Relaxed structures from a DFT study of N on O's site in SrBi2Ta2O9 (Cmc21)

They can include metastable forms and reference structures, such as a clean host or a free molecule. Learned potentials proposed many of the starting structures, and made any amorphous part.

A periodic cell (Bi36NO161Sr18Ta36, charge -1), relaxed in r2SCAN:
252
Lattice="12.5713 8.3291 0 12.5713 -8.3291 0 0 0 -16.6749" pbc="T T T"
Bi 7.538 -1.225 -16.316
Bi 17.608 -1.229 -16.305
Bi 20.113 1.559 -16.282
Bi 7.533 4.322 -16.325
Bi 17.589 4.336 -16.306
Bi 4.96 1.552 -16.177
O 10.442 -2.695 -15.524
O 14.672 -2.697 -15.521
O 2.098 0.083 -15.521
O 22.976 0.074 -15.529
O 10.445 2.851 -15.518
O 14.674 2.855 -15.523
O 10.842 -5.492 -15.402
O 14.237 -5.501 -15.397
O 10.87 0.052 -15.397
O 14.254 0.053 -15.398
O 10.861 5.606 -15.4
O 14.254 5.608 -15.396
O 6.287 -2.689 -15.114
O 18.868 -2.66 -15.142
O 6.279 0.063 -15.093
O 18.857 0.1 -15.109
O 6.338 2.869 -15.112
O 18.83 2.873 -15.109
O 12.489 -7.192 -14.092
O 12.562 -1.644 -14.082
O 8.621 -0.998 -14.093
O 16.506 -0.993 -14.108
N 4.012 1.796 -14.075
O 21.174 1.796 -14.128
O 12.56 3.916 -14.084
O 8.617 4.55 -14.093
O 16.506 4.549 -14.112
Sr 12.552 -4.173 -13.985
Ta 10.465 -1.379 -14.008
Ta 14.663 -1.379 -14.009
Ta 2.172 1.417 -14.005
Sr 12.563 1.398 -13.987
Ta 23.043 1.389 -14.005
Ta 10.462 4.179 -14.009
Ta 14.66 4.177 -14.01
Sr 12.567 6.964 -13.984
Bi 17.531 -4.45 -13.544
Bi 7.536 -4.348 -13.531
Bi 20.096 -1.588 -13.521
Bi 5.035 -1.55 -13.53
Bi 7.543 1.207 -13.522
Bi 17.59 1.212 -13.53
O 10.443 -2.86 -12.739
O 14.677 -2.862 -12.739
O 2.068 -0.092 -12.734
O 22.986 -0.09 -12.733
O 10.445 2.693 -12.739
O 14.676 2.691 -12.745
O 10.841 -5.608 -12.61
O 14.227 -5.609 -12.617
O 10.874 -0.057 -12.618
O 14.252 -0.06 -12.618
O 10.865 5.496 -12.616
O 14.255 5.49 -12.615
O 6.294 -2.864 -12.328
O 18.839 -2.838 -12.279
O 6.273 -0.094 -12.318
O 18.859 -0.084 -12.331
O 6.323 2.695 -12.298
O 18.831 2.687 -12.33
O 16.495 -4.586 -11.335
O 8.603 -4.545 -11.319
O 12.554 -3.922 -11.299
O 3.938 -1.77 -11.328
O 21.185 -1.783 -11.3
O 8.622 0.988 -11.328
O 16.509 1.003 -11.338
O 12.562 1.634 -11.302
O 12.552 7.176 -11.293
Sr 12.56 -6.96 -11.222
Ta 10.452 -4.181 -11.228
Ta 14.65 -4.189 -11.235
Sr 12.563 -1.404 -11.208
Ta 10.467 1.374 -11.229
Ta 14.666 1.372 -11.233
Sr 12.561 4.157 -11.204
Ta 10.455 6.923 -11.226
Ta 14.661 6.932 -11.24
Bi 17.614 -1.238 -10.772
Bi 5.029 1.551 -10.765
Bi 20.095 1.556 -10.752
Bi 7.513 4.334 -10.774
Bi 17.594 4.343 -10.756
Bi 7.541 -1.223 -10.746
O 10.442 -2.698 -9.96
O 14.678 -2.706 -9.962
O 2.102 0.072 -9.957
O 23.016 0.075 -9.958
O 10.445 2.85 -9.957
O 14.68 2.851 -9.963
O 10.863 -5.502 -9.838
O 14.248 -5.506 -9.838
O 14.258 0.049 -9.841
O 10.873 0.051 -9.838
O 10.862 5.597 -9.834
O 14.257 5.602 -9.841
O 6.293 -2.692 -9.55
O 6.266 0.08 -9.551
O 18.869 0.077 -9.557
O 18.827 2.861 -9.554
O 18.821 -2.703 -9.535
O 6.285 2.858 -9.548
O 8.618 -1.004 -8.552
O 21.184 1.77 -8.553
O 16.511 4.55 -8.555
O 12.557 -7.192 -8.523
Ta 10.461 -6.932 -8.453
Ta 14.66 -6.931 -8.454
O 12.562 -1.641 -8.525
Ta 10.465 -1.378 -8.452
Ta 14.667 -1.38 -8.455
O 16.51 -1.011 -8.54
O 3.934 1.767 -8.549
O 12.565 3.915 -8.522
Ta 14.662 4.178 -8.457
O 8.613 4.545 -8.517
Sr 12.561 -4.159 -8.431
Sr 12.566 1.397 -8.428
Ta 10.455 4.176 -8.449
Sr 12.563 6.946 -8.435
Bi 7.525 -4.351 -7.97
Bi 17.594 -4.349 -7.981
Bi 5.025 -1.572 -7.969
Bi 20.101 -1.583 -7.974
Bi 7.528 1.209 -7.977
Bi 17.593 1.193 -7.976
O 10.446 -2.861 -7.184
O 14.676 -2.861 -7.183
O 2.104 -0.084 -7.182
O 23.015 -0.083 -7.181
O 10.452 2.69 -7.181
O 14.68 2.693 -7.185
O 10.866 -5.612 -7.061
O 14.255 -5.613 -7.061
O 10.871 -0.06 -7.059
O 14.257 -0.06 -7.062
O 10.872 5.495 -7.059
O 14.259 5.494 -7.061
O 6.291 -2.876 -6.773
O 18.827 -2.877 -6.769
O 6.261 -0.095 -6.777
O 18.864 -0.103 -6.774
O 6.291 2.68 -6.777
O 18.829 2.674 -6.776
O 8.614 -4.556 -5.776
O 16.506 -4.56 -5.776
O 3.938 -1.776 -5.776
O 21.187 -1.779 -5.774
O 8.616 0.998 -5.776
O 16.511 0.997 -5.78
Sr 12.562 -6.955 -5.652
Ta 10.461 -4.181 -5.675
Ta 14.662 -4.181 -5.675
O 12.562 -3.925 -5.748
Sr 12.567 -1.403 -5.651
Ta 10.462 1.372 -5.674
Ta 14.665 1.373 -5.676
O 12.565 1.629 -5.746
Sr 12.564 4.15 -5.652
Ta 10.461 6.924 -5.675
Ta 14.661 6.925 -5.675
O 12.563 7.182 -5.747
Bi 7.532 -1.206 -5.184
Bi 17.593 -1.218 -5.189
Bi 5.018 1.558 -5.194
Bi 20.098 1.561 -5.192
Bi 7.526 4.335 -5.191
Bi 17.592 4.34 -5.187
O 10.454 -2.702 -4.408
O 14.679 -2.701 -4.405
O 2.104 0.074 -4.404
O 23.019 0.075 -4.406
O 10.448 2.85 -4.403
O 14.677 2.852 -4.406
O 10.867 -5.502 -4.284
O 14.256 -5.501 -4.282
O 10.874 0.05 -4.284
O 14.261 0.05 -4.283
O 10.869 5.603 -4.283
O 14.257 5.603 -4.282
O 6.29 -2.683 -3.993
O 18.831 -2.688 -3.997
O 6.257 0.095 -3.996
O 18.86 0.091 -3.996
O 6.283 2.866 -4.005
O 18.832 2.866 -3.997
O 12.562 -7.187 -2.972
O 12.567 -1.639 -2.969
O 8.62 -1.02 -3.015
O 16.509 -1.006 -2.997
O 3.936 1.762 -3.011
O 21.186 1.768 -3.001
O 12.562 3.915 -2.969
O 8.616 4.549 -2.999
O 16.509 4.537 -3
Ta 10.463 -6.93 -2.895
Ta 14.66 -6.932 -2.894
Sr 12.562 -4.158 -2.869
Ta 10.463 -1.379 -2.898
Ta 14.663 -1.381 -2.893
Sr 12.565 1.395 -2.873
Ta 10.462 4.177 -2.895
Ta 14.662 4.176 -2.893
Sr 12.562 6.95 -2.869
Bi 17.596 -4.361 -2.394
Bi 7.529 -4.347 -2.406
Bi 5.032 -1.558 -2.407
Bi 20.099 -1.565 -2.413
Bi 7.525 1.227 -2.39
Bi 17.592 1.21 -2.401
O 10.448 -2.858 -1.63
O 14.678 -2.862 -1.624
O 2.103 -0.086 -1.628
O 23.026 -0.084 -1.632
O 10.444 2.694 -1.624
O 14.673 2.692 -1.627
O 10.863 -5.611 -1.503
O 14.262 -5.613 -1.5
O 10.867 -0.059 -1.505
O 14.258 -0.06 -1.502
O 10.872 5.492 -1.505
O 14.259 5.495 -1.502
O 6.286 -2.884 -1.212
O 18.826 -2.864 -1.217
O 6.306 -0.145 -1.239
O 18.86 -0.1 -1.217
O 6.32 2.708 -1.225
O 18.833 2.678 -1.214
O 16.506 -4.554 -0.184
O 8.606 -4.545 -0.225
O 12.555 -3.923 -0.189
O 3.937 -1.774 -0.209
O 21.187 -1.771 -0.249
O 8.618 0.992 -0.213
O 16.508 1.013 -0.221
O 12.56 1.633 -0.191
O 12.559 7.188 -0.184
Sr 12.558 -6.949 -0.069
Ta 10.456 -4.179 -0.115
Ta 14.656 -4.183 -0.107
Sr 12.562 -1.403 -0.091
Ta 10.465 1.373 -0.114
Ta 14.662 1.374 -0.115
Sr 12.562 4.155 -0.09
Ta 10.456 6.929 -0.118
Ta 14.66 6.933 -0.11

A periodic cell (Bi36NO161Sr18Ta36, charge +1), relaxed in r2SCAN with forces of up to 0.13 eV/Å left:
252
Lattice="12.5713 8.3291 0 12.5713 -8.3291 0 0 0 -16.6749" pbc="T T T"
Bi 7.527 -1.227 -16.387
Bi 17.604 -1.123 -16.4
Bi 5.056 1.598 -16.412
Bi 7.595 4.378 -16.399
Bi 20.139 1.583 -16.291
Bi 17.621 4.348 -16.302
O 10.404 -2.676 -15.524
O 14.685 -2.703 -15.511
O 2.19 0.081 -15.506
O 23.057 0.084 -15.522
O 10.481 2.853 -15.53
O 14.707 2.855 -15.52
O 10.874 -5.483 -15.398
O 14.386 -5.506 -15.387
O 14.285 0.047 -15.395
O 10.903 0.06 -15.413
O 10.91 5.613 -15.413
O 14.289 5.614 -15.399
O 6.23 3.027 -15.253
O 18.866 -2.642 -15.175
O 6.297 0.137 -15.188
O 6.317 -2.657 -15.123
O 18.871 0.113 -15.141
O 18.854 2.878 -15.102
O 8.651 4.575 -14.189
O 12.587 -7.145 -14.066
O 12.542 -1.65 -14.078
O 16.54 -1.076 -14.105
O 8.636 -0.848 -14.101
O 21.215 1.776 -14.14
O 12.589 3.918 -14.092
O 16.529 4.552 -14.107
Ta 10.51 -6.924 -14.011
Sr 12.61 -4.195 -13.979
Ta 10.5 -1.37 -14.015
Ta 14.686 -1.376 -14.006
Ta 2.25 1.415 -13.981
Sr 12.581 1.404 -13.992
Ta 10.487 4.182 -14.028
Ta 14.674 4.177 -14.013
Sr 12.598 6.984 -13.996
Bi 17.559 -4.026 -13.89
N 4.101 1.708 -13.749
Bi 7.524 1.038 -13.585
Bi 7.566 -4.379 -13.503
Bi 5 -1.62 -13.51
Bi 20.163 -1.604 -13.52
Bi 17.627 1.169 -13.524
O 5.231 2.158 -13.069
O 14.694 -2.858 -12.73
O 10.383 -2.837 -12.743
O 2.047 -0.104 -12.723
O 23.021 -0.078 -12.737
O 10.461 2.707 -12.747
O 14.705 2.692 -12.742
O 10.854 -5.597 -12.62
O 14.268 -5.592 -12.594
O 14.27 -0.058 -12.625
O 10.894 -0.045 -12.622
O 10.882 5.505 -12.634
O 14.263 5.489 -12.615
O 18.904 -3.073 -12.471
O 6.284 -2.933 -12.323
O 6.317 -0.21 -12.34
O 18.872 -0.17 -12.337
O 18.863 2.623 -12.329
O 8.618 -4.586 -11.323
O 12.522 -3.908 -11.307
O 3.944 -1.79 -11.342
O 21.191 -1.829 -11.348
O 8.612 0.989 -11.345
O 16.518 0.96 -11.304
O 12.579 1.635 -11.299
O 12.547 7.173 -11.27
Sr 12.577 -6.945 -11.249
Ta 10.48 -4.168 -11.229
Ta 14.703 -4.192 -11.223
Sr 12.572 -1.398 -11.201
Ta 10.455 1.375 -11.244
Ta 14.665 1.378 -11.231
Sr 12.567 4.152 -11.216
Ta 10.492 6.931 -11.234
Ta 14.67 6.928 -11.24
O 16.509 -4.57 -11.131
Bi 7.526 -1.233 -10.726
Bi 17.562 -1.183 -10.707
Bi 20.135 1.561 -10.736
Bi 17.6 4.307 -10.747
Bi 7.641 4.393 -10.653
Bi 4.845 1.552 -10.604
O 14.632 -2.685 -9.96
O 2.138 0.08 -9.964
O 22.994 0.075 -9.96
O 10.44 2.855 -9.971
O 14.693 2.859 -9.963
O 10.425 -2.693 -9.948
O 10.864 -5.505 -9.836
O 14.21 -5.501 -9.832
O 10.853 0.057 -9.841
O 14.258 0.061 -9.839
O 10.858 5.601 -9.846
O 14.264 5.603 -9.835
O 6.292 2.841 -9.662
O 18.883 -2.66 -9.566
O 6.281 -2.707 -9.544
O 6.232 0.054 -9.516
O 18.856 0.104 -9.54
O 18.856 2.865 -9.549
O 16.517 -1.01 -8.586
O 3.918 1.783 -8.573
O 8.619 4.546 -8.595
O 12.574 -7.212 -8.534
Ta 10.455 -6.922 -8.455
O 12.559 -1.611 -8.513
Ta 14.657 -1.373 -8.46
O 8.608 -0.992 -8.5
O 21.181 1.767 -8.531
O 12.547 3.919 -8.532
Ta 14.683 4.185 -8.457
O 16.526 4.531 -8.533
Ta 14.598 -6.928 -8.445
Sr 12.557 -4.131 -8.441
Ta 10.46 -1.365 -8.448
Sr 12.568 1.391 -8.431
Ta 10.498 4.168 -8.448
Sr 12.561 6.934 -8.429
Bi 7.545 -4.321 -7.972
Bi 17.606 -4.305 -7.976
Bi 5.031 -1.56 -7.973
Bi 7.547 1.189 -7.984
Bi 17.598 1.246 -7.964
Bi 20.118 -1.509 -7.949
O 10.458 -2.852 -7.18
O 14.68 -2.851 -7.191
O 2.113 -0.076 -7.18
O 23.028 -0.076 -7.185
O 10.441 2.696 -7.186
O 14.669 2.702 -7.188
O 10.886 -5.609 -7.065
O 14.253 -5.607 -7.06
O 14.277 -0.05 -7.062
O 10.871 -0.046 -7.056
O 10.854 5.496 -7.061
O 14.262 5.499 -7.065
O 6.312 -2.853 -6.771
O 18.848 -2.85 -6.789
O 6.263 -0.084 -6.763
O 18.869 -0.069 -6.775
O 6.3 2.692 -6.824
O 18.845 2.703 -6.776
O 8.628 -4.55 -5.774
O 16.524 -4.533 -5.825
O 3.947 -1.776 -5.766
O 21.192 -1.752 -5.773
O 8.616 1.011 -5.782
O 16.524 1.022 -5.773
O 12.567 7.186 -5.752
Ta 10.477 -4.172 -5.675
Ta 14.671 -4.166 -5.678
O 12.578 -3.911 -5.745
Sr 12.572 -1.386 -5.655
Ta 10.465 1.378 -5.671
Ta 14.67 1.386 -5.677
O 12.568 1.635 -5.743
Ta 10.479 6.943 -5.668
Ta 14.673 6.929 -5.673
Sr 12.567 -6.947 -5.635
Sr 12.575 4.158 -5.644
Bi 7.542 -1.213 -5.205
Bi 17.591 -1.185 -5.186
Bi 5.041 1.574 -5.218
Bi 20.133 1.587 -5.196
Bi 7.561 4.365 -5.21
Bi 17.599 4.352 -5.198
O 10.453 -2.695 -4.404
O 14.705 -2.694 -4.408
O 2.116 0.08 -4.403
O 23.031 0.09 -4.403
O 10.456 2.866 -4.408
O 14.69 2.864 -4.406
O 10.884 -5.49 -4.283
O 14.285 -5.489 -4.289
O 10.864 0.06 -4.28
O 14.275 0.061 -4.288
O 10.88 5.615 -4.284
O 14.267 5.611 -4.285
O 6.302 -2.679 -4.003
O 18.86 -2.661 -4.017
O 6.278 0.105 -4.008
O 18.878 0.111 -4.002
O 6.311 2.889 -4.041
O 18.847 2.874 -3.996
O 12.581 -7.172 -2.977
O 12.578 -1.625 -2.987
O 8.626 -1.005 -2.972
O 16.529 -0.999 -3.004
O 3.957 1.793 -3.007
O 21.206 1.791 -3.002
O 12.582 3.927 -2.97
O 8.631 4.565 -3.004
O 16.53 4.566 -3.003
Ta 10.485 -6.915 -2.886
Ta 14.684 -6.92 -2.899
Sr 12.579 -4.149 -2.874
Ta 10.479 -1.373 -2.896
Ta 14.677 -1.364 -2.902
Sr 12.578 1.405 -2.88
Ta 10.481 4.186 -2.897
Ta 14.677 4.189 -2.892
Sr 12.586 6.963 -2.866
Bi 17.609 -4.311 -2.46
Bi 20.134 -1.535 -2.453
Bi 7.563 1.209 -2.463
Bi 7.556 -4.332 -2.422
Bi 5.017 -1.573 -2.428
Bi 17.62 1.263 -2.445
O 10.493 -2.85 -1.62
O 14.674 -2.841 -1.625
O 2.137 -0.063 -1.622
O 23.044 -0.073 -1.631
O 10.474 2.705 -1.631
O 14.709 2.703 -1.626
O 10.889 -5.599 -1.496
O 14.272 -5.598 -1.504
O 10.894 -0.05 -1.509
O 14.276 -0.051 -1.507
O 10.89 5.507 -1.508
O 14.283 5.508 -1.507
O 18.867 -2.85 -1.26
O 18.886 -0.068 -1.254
O 6.309 2.684 -1.288
O 6.322 -2.838 -1.219
O 6.275 -0.074 -1.237
O 18.848 2.709 -1.223
O 16.539 -4.505 -0.266
O 8.628 -4.537 -0.231
O 3.966 -1.778 -0.244
O 21.212 -1.757 -0.225
O 8.636 1.015 -0.24
O 16.53 0.994 -0.224
O 12.6 1.637 -0.196
O 12.599 7.205 -0.189
Sr 12.611 -6.934 -0.056
Ta 10.473 -4.171 -0.11
Ta 14.68 -4.171 -0.123
O 12.586 -3.931 -0.148
Ta 2.123 -1.381 -0.105
Sr 12.584 -1.4 -0.103
Ta 10.479 1.376 -0.125
Ta 14.671 1.381 -0.12
Sr 12.589 4.163 -0.1
Ta 10.493 6.938 -0.118

A periodic cell (Bi36NO161Sr18Ta36, charge +3, atomic moments summing to 1.5 μB), relaxed in r2SCAN:
252
Lattice="12.5713 8.3291 0 12.5713 -8.3291 0 0 0 -16.6749" pbc="T T T"
Bi 17.61 -1.063 -16.501
Bi 5.139 1.66 -16.466
Bi 7.518 -1.206 -16.437
Bi 20.078 1.623 -16.374
Bi 7.601 4.384 -16.374
Bi 17.593 4.402 -16.309
O 10.448 -2.685 -15.505
O 14.635 -2.731 -15.507
O 2.192 0.093 -15.517
O 23.052 0.088 -15.503
O 10.482 2.855 -15.525
O 14.736 2.862 -15.515
O 10.846 -5.512 -15.395
O 14.379 -5.52 -15.388
O 14.388 0.039 -15.391
O 10.909 0.06 -15.414
O 10.888 5.612 -15.425
O 14.295 5.622 -15.407
O 18.898 -2.547 -15.227
O 6.343 0.174 -15.204
O 18.831 0.166 -15.187
O 6.202 3.105 -15.207
O 6.315 -2.628 -15.131
O 18.818 2.893 -15.098
O 8.645 4.599 -14.177
O 12.599 -7.188 -14.076
O 12.58 -1.618 -14.078
O 16.6 -1.344 -14.105
O 8.659 -0.866 -14.069
O 21.12 1.746 -14.066
O 12.599 3.94 -14.095
O 16.538 4.597 -14.116
Ta 14.485 -6.975 -14.032
Sr 12.588 -4.14 -13.995
Bi 17.512 -3.668 -13.982
Ta 10.54 -1.361 -14.017
Ta 14.701 -1.384 -14.013
Sr 12.619 1.413 -14.005
Ta 22.936 1.423 -14.019
Ta 10.474 4.179 -14.029
Ta 14.684 4.191 -14.015
Sr 12.55 6.902 -14.003
N 4.116 1.588 -13.905
Bi 7.657 0.999 -13.594
Bi 17.679 1.27 -13.564
Bi 7.549 -4.294 -13.519
Bi 5.016 -1.58 -13.524
Bi 20.219 -1.512 -13.495
O 4.941 2.117 -13.146
O 10.443 -2.835 -12.753
O 2.094 -0.102 -12.757
O 23.015 -0.069 -12.753
O 10.464 2.704 -12.757
O 14.671 -2.877 -12.737
O 14.725 2.706 -12.745
O 10.874 -5.616 -12.648
O 14.362 -5.626 -12.62
O 14.357 -0.058 -12.631
O 10.927 -0.042 -12.631
O 10.88 5.505 -12.635
O 14.274 5.501 -12.614
O 18.871 -2.932 -12.506
O 6.332 -0.127 -12.36
O 18.914 -0.074 -12.354
O 18.845 2.693 -12.351
O 6.293 -2.878 -12.332
O 8.629 -4.549 -11.378
O 21.194 -1.797 -11.375
O 8.651 0.974 -11.374
O 12.539 -3.952 -11.33
O 3.958 -1.752 -11.347
O 12.597 1.632 -11.328
O 12.555 7.206 -11.312
Sr 12.551 -6.917 -11.193
Ta 10.494 -4.16 -11.24
Ta 14.742 -4.186 -11.219
Ta 2.112 -1.398 -11.232
Sr 12.606 -1.404 -11.208
O 16.552 1.017 -11.248
Ta 10.499 1.378 -11.247
Ta 14.701 1.393 -11.228
Sr 12.58 4.15 -11.226
Ta 10.51 6.943 -11.236
O 16.547 -4.535 -11.123
Bi 20.133 1.597 -10.759
Bi 7.539 -1.202 -10.727
Bi 17.575 -1.129 -10.723
Bi 17.595 4.34 -10.735
Bi 7.625 4.424 -10.647
Bi 4.874 1.555 -10.491
O 10.459 -2.694 -9.96
O 14.638 -2.684 -9.969
O 2.143 0.099 -9.984
O 23.009 0.086 -9.963
O 10.471 2.856 -9.98
O 14.68 2.877 -9.965
O 10.885 0.057 -9.851
O 10.872 5.617 -9.858
O 10.848 -5.503 -9.843
O 14.239 -5.499 -9.84
O 14.271 0.068 -9.848
O 14.264 5.621 -9.84
O 18.878 -2.625 -9.568
O 6.322 2.869 -9.613
O 18.855 2.892 -9.564
O 6.288 -2.679 -9.542
O 6.248 0.072 -9.498
O 18.885 0.13 -9.546
O 8.63 4.551 -8.653
O 16.53 -0.998 -8.607
O 12.583 -7.198 -8.539
O 12.578 -1.603 -8.513
Ta 10.478 -1.354 -8.458
Ta 14.67 -1.364 -8.465
O 8.626 -0.985 -8.534
O 3.936 1.759 -8.544
O 21.168 1.77 -8.527
O 12.55 3.938 -8.53
Ta 10.512 4.172 -8.456
Ta 14.689 4.195 -8.456
O 16.53 4.544 -8.549
Ta 10.435 -6.909 -8.45
Ta 14.587 -6.924 -8.44
Sr 12.567 -4.122 -8.447
Sr 12.586 1.399 -8.438
Sr 12.558 6.943 -8.42
Bi 7.545 -4.297 -7.973
Bi 17.623 -4.265 -7.95
Bi 5.044 -1.531 -7.966
Bi 20.123 -1.471 -7.962
Bi 17.608 1.27 -7.983
Bi 7.58 1.223 -7.948
O 10.47 -2.839 -7.186
O 14.703 -2.843 -7.194
O 2.111 -0.078 -7.191
O 23.026 -0.065 -7.188
O 10.433 2.71 -7.19
O 14.679 2.714 -7.191
O 10.886 -5.597 -7.073
O 14.27 -5.599 -7.062
O 10.875 -0.034 -7.066
O 14.298 -0.04 -7.066
O 10.838 5.505 -7.07
O 14.273 5.508 -7.066
O 6.32 -2.832 -6.767
O 18.867 -2.826 -6.792
O 6.283 -0.071 -6.76
O 18.872 -0.053 -6.791
O 6.322 2.717 -6.805
O 18.844 2.723 -6.785
O 8.629 -4.527 -5.785
O 16.538 -4.519 -5.811
O 3.954 -1.759 -5.754
O 21.188 -1.736 -5.766
O 8.625 1.019 -5.779
O 16.537 1.035 -5.771
O 12.573 1.645 -5.751
O 12.565 7.192 -5.76
Ta 10.48 -4.155 -5.683
Ta 14.681 -4.151 -5.678
O 12.586 -3.904 -5.747
Ta 2.106 -1.39 -5.676
Sr 12.58 -1.377 -5.662
Ta 23.047 -1.381 -5.672
Ta 10.482 1.388 -5.671
Ta 14.685 1.395 -5.683
Sr 12.568 -6.934 -5.63
Sr 12.577 4.172 -5.65
Bi 7.556 -1.205 -5.212
Bi 17.604 -1.172 -5.202
Bi 5.053 1.593 -5.219
Bi 20.137 1.605 -5.214
Bi 7.584 4.38 -5.217
Bi 17.597 4.374 -5.208
O 10.454 -2.688 -4.397
O 14.712 -2.683 -4.406
O 2.105 0.093 -4.41
O 23.029 0.094 -4.4
O 10.459 2.871 -4.404
O 14.702 2.873 -4.407
O 10.877 -5.482 -4.295
O 14.298 -5.48 -4.29
O 10.871 0.069 -4.285
O 14.286 0.072 -4.289
O 10.879 5.623 -4.291
O 14.269 5.623 -4.288
O 6.308 -2.666 -4.001
O 18.863 -2.663 -4.021
O 6.294 0.116 -4.012
O 18.884 0.126 -4.025
O 6.331 2.899 -4.03
O 18.85 2.894 -4.004
O 12.576 -7.143 -2.962
O 12.58 -1.612 -2.985
O 8.635 -0.975 -2.962
O 16.541 -0.99 -2.992
O 3.973 1.79 -3.004
O 21.191 1.804 -3.009
O 12.586 3.942 -2.979
O 8.64 4.581 -2.998
O 16.531 4.592 -3.004
Ta 10.469 -6.901 -2.905
Ta 14.7 -6.91 -2.908
Sr 12.577 -4.143 -2.884
Ta 10.491 -1.36 -2.897
Ta 14.686 -1.347 -2.908
Sr 12.588 1.417 -2.881
Ta 10.493 4.199 -2.898
Ta 14.678 4.201 -2.906
Sr 12.582 6.983 -2.88
Bi 17.648 -4.26 -2.495
Bi 5.016 -1.541 -2.456
Bi 20.17 -1.533 -2.47
Bi 7.592 1.224 -2.504
Bi 17.624 1.3 -2.507
Bi 7.554 -4.292 -2.442
O 10.491 -2.826 -1.603
O 14.658 -2.825 -1.618
O 2.13 -0.056 -1.63
O 23.057 -0.038 -1.616
O 10.511 2.723 -1.618
O 14.706 2.723 -1.627
O 10.851 -5.573 -1.513
O 14.286 -5.592 -1.508
O 10.912 -0.031 -1.512
O 14.288 -0.039 -1.509
O 10.897 5.531 -1.514
O 14.274 5.519 -1.512
O 18.876 -2.811 -1.274
O 6.28 -0.026 -1.256
O 18.92 -0.008 -1.285
O 6.352 2.732 -1.291
O 6.322 -2.794 -1.229
O 18.832 2.747 -1.245
O 16.545 -4.465 -0.251
O 21.21 -1.724 -0.254
O 16.553 1.029 -0.275
Sr 12.545 -6.925 -0.164
O 8.611 -4.497 -0.222
O 12.571 -3.962 -0.151
O 3.965 -1.763 -0.25
O 8.648 1.029 -0.242
O 12.629 1.628 -0.158
O 12.6 7.221 -0.172
Ta 10.463 -4.16 -0.117
Ta 14.686 -4.163 -0.146
Ta 2.116 -1.39 -0.133
Sr 12.603 -1.4 -0.116
Ta 10.485 1.379 -0.129
Ta 14.69 1.404 -0.133
Sr 12.585 4.164 -0.103
Ta 10.488 6.948 -0.124
